Calculated properties

We ran r²SCAN+rVV10 on 1T-SnSe2 (+4.5% [11-20] uniaxial strain) and found that its cell volume per atom is 26.8 Å³ per atom. Measurements on unstrained SnSe2 (P-3m1) find a volume of 25.73 Å³/atom (diffraction).
When CuZr3Mg2 (space group P4/mmm) is calculated with DFT-PBEsol (remark: doubtful: the cell is unstable against strain in DFT), the elastic tensor component C11 is 74.53 GPa, the elastic tensor component C12 is 93.94 GPa, the elastic tensor component C13 is 69.69 GPa, the elastic tensor component C33 is 97.26 GPa and the elastic tensor component C44 is 58.30 GPa.
When In3Al2ScSe6 (space group Cm) is calculated with DFT-HSE06, the calculated E_g is 0.44 eV.
We ran HSEsol on HgCd2Se3 (space group Cc) (+1.5% (001) biaxial strain) and found that its calculated E_g is 0.76 eV.
When TaNb2Cr2Mo (space group Cmmm) (+2.4% biaxial strain in the (010) plane, other dimensions held) is calculated with SCAN, the DOS near E_F (about ±0.2 eV) is 0.826 states/eV per atom.
When CdPd3 (space group R-3m) is calculated with DFT-HSE06, the calculated E_g is 0.00 eV.
We ran DFT-PBEsol on BeTe (space group F-43m) and found that its highest phonon frequency at q = 0 for the cell used in the calculation is 544.0 cm-1.
When Mg3N2 (space group P63/mmc) (-2.25% (0001) biaxial strain) is calculated with DFT-HSE06 (remark: without LO-TO splitting), the highest Γ-point phonon frequency is 709 cm-1.